Simulation summary

Task: estimate the HSE06 hybrid DFT result for Na3Ba3PBi2 (P31m, trigonal).
Answer: calculated width of the largest electronic gap close to EF 0.898 eV and calculated E_LUMO − E_HOMO 0.898 eV

Task: estimate the r2SCAN+rVV10 result for a fluorine-for-oxygen substitution (site 2 of 4) in Sc2ZnO4 (R3m, rhombohedral) (on 1 of 16 sublattice sites).
Answer: calculated width of the largest electronic gap close to EF 3.838 eV and calculated E_LUMO − E_HOMO 0.000 eV

Task: estimate the vdW-DF-cx result for layered hexagonal MgMoN2.
Answer: calculated width of the largest electronic gap close to EF 0.753 eV and calculated E_LUMO − E_HOMO 0.753 eV

Q: What does GW (G0W0 from PBE) give for a neutral O interstitial in Ga4P3As (Cc) (32-atom cell)?
A: The calculated width of the largest electronic gap close to EF is 1.707 eV and the calculated E_LUMO − E_HOMO is 1.707 eV.
Measurements on GaP0.75As0.25 (alloy, F-43m) find a band gap of 2.12 eV (300 K, indirect, single-crystal epitaxial film, optical measurement).

Q: What does r2SCANh give for Y6Sc4Al2PN11 (P1, triclinic)?
A: The calculated width of the largest electronic gap close to EF is 1.299 eV and the calculated E_LUMO − E_HOMO is 1.299 eV.

Task: estimate the HSE06 hybrid DFT result for a carbon-for-oxygen substitution (4-fold site) in Ca2Ga2O5 (Ima2, orthorhombic) (on 1 of 20 sublattice sites).
Answer: calculated width of the largest electronic gap close to EF 2.958 eV, calculated E_LUMO − E_HOMO 2.958 eV and net spin magnetisation per cell 2 Bohr magnetons

Task: estimate the HSE06 hybrid DFT result for the neutral cadmium vacancy (site 1 of 3) in CsLiCd3O4 (Cm, monoclinic) (simulation box of 27 atoms) (remark: doubtful: the result may owe much to the strain of another method's geometry).
Answer: calculated width of the largest electronic gap close to EF 1.083 eV and calculated E_LUMO − E_HOMO 0.477 eV

Q: What does DD-RSH-CAM give for Ti substituting for Bi in Li2YBiTe4 (P2/m) (1 in 4)?
A: The calculated width of the largest electronic gap close to EF is 2.013 eV, the calculated E_LUMO − E_HOMO is 2.013 eV, the net spin magnetisation per cell is 1 Bohr magnetons and the maximum spin magnetic moment on a single atom is 0.964 Bohr magnetons.

Q: What does HSE06 hybrid DFT give for Y3MnAlS7 (P63) (remark: not the ground state)?
A: The calculated width of the largest electronic gap close to EF is 2.635 eV, the calculated E_LUMO − E_HOMO is 2.635 eV and the maximum spin magnetic moment on a single atom is 4.458 Bohr magnetons.

Task: estimate the HSE06 hybrid DFT result for GST124 (R3m, rhombohedral).
Answer: calculated width of the largest electronic gap close to EF 0.355 eV and calculated E_LUMO − E_HOMO 0.355 eV

Q: What does rVV10 give for a copper-for-silver substitution in AgNCO (Cmcm, orthorhombic) (doped with 12.5% copper)?
A: The calculated width of the largest electronic gap close to EF is 1.834 eV and the calculated E_LUMO − E_HOMO is 1.834 eV.
Experiment gives undoped AgNCO (Cmcm) an optical gap of 4.0 eV (optical).

Task: estimate the HSE06 hybrid DFT result for the neutral zirconium vacancy in CsCuZrSe3 (Cmcm, orthorhombic) (simulation box of 36 atoms) (remark: doubtful: the moment doesn't fit the electron count, so bands are partly filled on this k-mesh).
Answer: calculated width of the largest electronic gap close to EF 0.699 eV, calculated E_LUMO − E_HOMO 0.000 eV, net spin magnetisation per cell 3.008 Bohr magnetons and maximum spin magnetic moment on a single atom 0.238 Bohr magnetons

Task: estimate the DSH result for a manganese-for-lithium substitution in Rb2LiAs (Cmcm, orthorhombic) (on 1 of 8 sublattice sites).
Answer: calculated width of the largest electronic gap close to EF 0.630 eV, calculated E_LUMO − E_HOMO 0.526 eV, net spin magnetisation per cell 4 Bohr magnetons and maximum spin magnetic moment on a single atom 4.610 Bohr magnetons

Q: What does RS-DDH give for a phosphorus-for-carbon substitution in tin(II) oxalate (C2/c, monoclinic) (on 1 of 12 sublattice sites) (remark: doubtful)?
A: The calculated width of the largest electronic gap close to EF is 2.664 eV.

Task: estimate the BLYP result for Pb3SnSeTe3 (Pmm2, orthorhombic).
Answer: calculated width of the largest electronic gap close to EF 0.399 eV and calculated E_LUMO − E_HOMO 0.399 eV

Q: What does r2SCAN meta-GGA give for a vanadium-for-titanium substitution in ilmenite-type nickel titanate (on 1 of 8 sublattice sites) (remark: not the ground state; doubtful: the run may have ended in a false, metastable or unconverged electronic or spin state)?
A: The calculated width of the largest electronic gap close to EF is 1.196 eV and the calculated E_LUMO − E_HOMO is 0.000 eV.

Task: estimate the HSE06 hybrid DFT result for Sr substituting for Y (site 2 of 4) in Y4Sc3InN8 (Imm2) (1 in 8) (remark: doubtful: the cells may differ in a second way, such as a distortion that only some of them made, so their differences needn't come from the stated change).
Answer: calculated width of the largest electronic gap close to EF 1.415 eV and calculated E_LUMO − E_HOMO 0.000 eV

Task: estimate the HSE06 hybrid DFT result for MgCd5S2Te4 (P3m1, trigonal).
Answer: calculated width of the largest electronic gap close to EF 1.072 eV and calculated E_LUMO − E_HOMO 1.072 eV

Q: What does MN15 give for MgCd3Zn2Se6 (P3m1)?
A: The calculated width of the largest electronic gap close to EF is 2.968 eV and the calculated E_LUMO − E_HOMO is 2.968 eV.

Q: What does PBEsol+D3(BJ) give for ordered ZnGeP0.5As1.5 (C2, monoclinic)?
A: The calculated width of the largest electronic gap close to EF is 0.447 eV and the calculated E_LUMO − E_HOMO is 0.447 eV.

Q: What does HSE06 hybrid DFT give for a neutral Hf vacancy in HfTiO4 (Pnc2) (24-atom cell)?
A: The calculated width of the largest electronic gap close to EF is 1.987 eV, the calculated E_LUMO − E_HOMO is 1.086 eV, the net spin magnetisation per cell is 4 Bohr magnetons and the maximum spin magnetic moment on a single atom is 0.750 Bohr magnetons.
When HfTiO4 (orthorhombic, Pbcn) is measured, the optical gap is 3.42 eV (film, annealed, indirect allowed transition, XPS Hf:Ti 0.38:0.62, optical absorption).

Q: What does HSE06 hybrid DFT give for a neutral Sr vacancy in SrCaMgPAs (Cmc21) (60-atom cell)?
A: The calculated width of the largest electronic gap close to EF is 1.689 eV.

Q: What does HSE12s give for LiNbO3-type ZnTiO3 (R3c)?
A: The calculated width of the largest electronic gap close to EF is 4.859 eV and the calculated E_LUMO − E_HOMO is 4.859 eV.
When ZnTiO3 (R-3) is measured, the band gap is 3.06 eV.

Q: What does r2SCAN meta-GGA give for a zinc-for-lead substitution in rock-salt lead telluride (Fm-3m, cubic) (on 1 of 16 sublattice sites)?
A: The calculated width of the largest electronic gap close to EF is 1.039 eV and the calculated E_LUMO − E_HOMO is 1.039 eV.
Experimentally, undoped PbTe (Fm-3m) has a band gap of 0.32 eV (298 K).

Q: What does DD-r2SCANH give for Au substituting for In (site 1 of 2) in monoclinic InVO4 (C2/m) (1 in 4)?
A: The calculated width of the largest electronic gap close to EF is 3.382 eV, the calculated E_LUMO − E_HOMO is 3.382 eV, the net spin magnetisation per cell is 2 Bohr magnetons and the maximum spin magnetic moment on a single atom is 1.038 Bohr magnetons.

Q: What does vdW-DF give for the neutral zirconium vacancy (site 3 of 3) in ordered Hf0.25Zr0.75SSe (P1, triclinic) (simulation box of 24 atoms)?
A: The calculated width of the largest electronic gap close to EF is 0.792 eV and the calculated E_LUMO − E_HOMO is 0.792 eV.

Task: estimate the PBEsol+D3 result for Cs2GeSe4 (P-1).
Answer: calculated width of the largest electronic gap close to EF 1.658 eV and calculated E_LUMO − E_HOMO 1.658 eV

Task: estimate the TASK result for a tin-for-antimony substitution (next to 3 Ga and 1 In) in InGa5Sb6 (P2, monoclinic) (on 1 of 12 sublattice sites).
Answer: calculated width of the largest electronic gap close to EF 0.347 eV and calculated E_LUMO − E_HOMO 0.000 eV

Task: estimate the DD-PBE0 result for Rb2SiH5F (I4mm).
Answer: calculated width of the largest electronic gap close to EF 5.470 eV and calculated E_LUMO − E_HOMO 5.470 eV

Q: What does r2SCAN+rVV10 give for an yttrium-for-antimony substitution in SnSb2Te4 (R-3m, rhombohedral) (doped with 25% yttrium)?
A: The calculated width of the largest electronic gap close to EF is 0.411 eV and the calculated E_LUMO − E_HOMO is 0.411 eV.

Task: estimate the HSE06 hybrid DFT result for Pb substituting for Nb in LiNbO2 (P63/mmc) (1 in 8) (remark: doubtful).
Answer: calculated width of the largest electronic gap close to EF 0.475 eV

Task: estimate the HSE06 hybrid DFT result for neutral cadmium on the mercury site (site 3 of 3) in ordered Mg0.125Cd0.125Hg0.75Se (Amm2, orthorhombic) (simulation box of 32 atoms).
Answer: calculated width of the largest electronic gap close to EF 0.489 eV and calculated E_LUMO − E_HOMO 0.489 eV